Calculated properties

According to HSE06@PBE, a sheet of SnBiSbTe4 (two layers, turned 180°, Te over a deeper Te) has a calculated VBM–CBM gap of 0.73 eV.
According to DFT (PBEsol), NiB (space group Pnma, #62) has a cell volume per atom of 7.9 A^3/atom. Experimentally, NiB (Cmcm) has a volume of 8.02 Å³/atom (diffraction).
At the DFT-LDA level, a nanosheet of BiAsSe2Te (remark: doubtful) shows an electron affinity (EA) of 5.09 eV.
According to PBE+D3(BJ), a sheet of MgI2 (two layers, parallel, I over a deeper I) has a length of lattice vector a of 4.124 Å, an avg. NN distance rNN of 2.913 Å, a thickness between the outermost atoms of 10.21 Å and a centre-to-centre interlayer spacing of 6.849 Å.
According to HSE06 hybrid DFT, a nanosheet of MoTe2 (2L, parallel orientation, Te eclipsing Te) has a calculated lowest direct bandgap of 1.632 eV.
According to SevenNet-l3i5+D3(BJ) (machine-learned potential), a nanosheet of Sb2Se2Te (double layer, interlayer rotation 180°, Se at the Te top site) has an adhesion energy between the two layers of 0.213 J/m2.
According to DFT (PBE), CuCo (space group P-3m1, #164) has a magnetic moment per atom of 0.80 Bohr magnetons per atom.
At the DFT (PBE) level, rock-salt HfN shows an electronic density of states near the Fermi level (within about 0.4 eV) of 0.305 states/eV per atom.
At the SevenNet-0 (machine-learned potential) level, SiGe (space group Pmma, #51) (superlattice, 2/2 stacking) shows a G_VRH of 33.03 GPa and a Young's modulus (Voigt–Reuss–Hill average) of 85.35 GPa.
At the PBE+D3(BJ) level, a nanosheet of GaInSeTe (remark: doubtful) shows an electron affinity (EA) of 4.17 eV.
At the DFT (PBE) level, Na2Cs2TeS (space group P4mm, #99) (superlattice, 1/1 stacking) shows an average electron effective mass of 0.25 m_0.
At the DFT-LDA level, a sheet of CdInAlS4 (two layers, turned 180°, S over S) shows a calculated VBM–CBM gap of 0.59 eV.